Computed values

TiTa2 [I4/mmm] | PBEsol+SOC | computed band gap Eg 0.00 eV
Pd4SiP [I4_1/amd], (110) surface plane, 6.0 Å thin film | r²SCAN | computed band gap Eg 0.00 eV
Sr3SiO [Pnma] | r²SCAN | computed band gap Eg 0.58 eV; vs experiment: optical gap = 0.84 eV (from a Tauc plot for a direct gap, at room temperature, by diffuse reflectance, on a pressed powder)
Ti4TaAl5 [P4/mmm], (110) surface plane, 7.9 Å thin film | HISS | computed band gap Eg 0.00 eV